Simulation summary

formula, space group, system, theory, remark, result, measured
CsRbTl2Bi4O8, #5, -, DFT (PBEsol), doubtful: it includes the strain energy of another functional's geometry, formation energy -1.17 eV/atom, -
AuCuSn8(010) surface, #21, 18.3 Å thick film, r2SCAN meta-GGA, -, work function 4.11 eV, -
Ni2GaSb(100) surface, #31, 7.3 Å thick film, PET-OMat-S (machine-learned potential), -, surface energy 0.99 J/m2, -
CdTe, -, "(110) film, about 9 Å thick, with Se for the outermost Te", DFT (PBE), -, electron affinity 4.37 eV, -
MgCd2Zn3O6, -, "(10-10)-cut slab, ~10 Å thick ({11-20} of the parent hexagonal lattice), outermost Cd replaced by Hg", r2SCAN meta-GGA, -, electron affinity 4.68 eV, -
delta-H4NBr(110) surface, -, 11.2 Å thick film, r2SCAN meta-GGA, -, computed smallest direct gap 4.398 eV, -
PdNi2(101) surface, #139, 12.9 Å thick film, DFT-LDA, doubtful: it includes the strain energy of another functional's geometry, surface energy 2.70 J/m2, -
Ge3As4, I-43d, "Ce substituting for Ge, 1 in 12", PBE+rVV10L, doubtful: it includes the strain energy of another functional's geometry, substitution energy -2.22 eV, -
ZrO2(100) surface, #137, 7.2 Å thick film, DFT (PBEsol), -, ionization energy 5.90 eV, -
orthorhombic SnSe, #62, "free-standing 2D crystal, 1L nanosheet", r2SCAN+rVV10, -, computed smallest direct gap 1.163 eV, "bulk SnSe (orthorhombic (GeS-type, Pnma)): smallest direct gap 1.07 eV (single crystal, 20 K, photoreflectance)"
Ta2VC3(001) surface, #71, 4.6 Å thick film, r2SCAN meta-GGA, -, computed band gap 0.00 eV, -
β-GaS, #194, "free-standing 2D crystal, 1L nanosheet", r2SCAN+D3(BJ)-ATM, -, cleavage energy 0.21 J/m2, -
IrCo6, #148, -, PET-OMat-S (machine-learned potential), -, volume 11.5 Å³/atom, -
BiSbSe2, #156, "neutral vacant Se site (site 4 of 6), 36-atom simulation cell, with respect to the elemental phases", MACE-MPA-0 (machine-learned potential), doubtful: it includes the strain energy of another functional's geometry, formation energy 1.20 eV, -
L12 Fe3Pt(111) surface, #221, 4.3 Å thick film, DFT (PBE), -, surface energy 1.90 J/m2, -
Lu, P63/mmc, -, PET-OMat-S (machine-learned potential), -, volume 29.5 Å³/atom, volume 29.50 Å³/atom (diffraction)
Pb2HfTiO6, #107, "neutral vacant O site (next to 1 Hf), 30-atom simulation cell, with respect to the elemental phases", SevenNet-0 (machine-learned potential), -, formation energy 5.04 eV, -
WTaS2Se2, #187, "neutral Li interstitial, simulation box of 24 atoms", PBE+D3(BJ), -, density of states within about 0.4 eV of the Fermi level 0.331 states/eV per atom, -
MoCoSi, F-43m, "(110) surface, 5.9 Å film", DFT (PBE), -, density of states within about 0.2 eV of the Fermi level 0.622 states/eV per atom, -
RhCo2(010) surface, #71, 9.0 Å thick film, DFT (PBE), -, work function 4.66 eV, -
TiN(001) surface, -, 4.2 Å thick film, DFT (PBE), -, mean distance to the nearest neighbour 2.058 Å; distance between the film's outermost nuclei 2.198 Å; shortest distance between two atoms 2.058 Å, -
Ni(001) surface, -, 6.9 Å thick film, SevenNet-l3i5 (machine-learned potential), -, surface energy 2.29 J/m2, Ni (Fm-3m): mean surface energy 2.28 J/m² (crystal-vapor)
Si3GeSn2, I-4m2, -, MACE-MPA-0 (machine-learned potential), -, bulk modulus 68 GPa, -
Tl2BiSbSe4(010) surface, #12, 4.2 Å thick film, DFT (PBEsol), -, mean distance to the nearest neighbour 2.744 Å; distance between the film's outermost nuclei 2.537 Å; shortest distance between two atoms 2.582 Å, -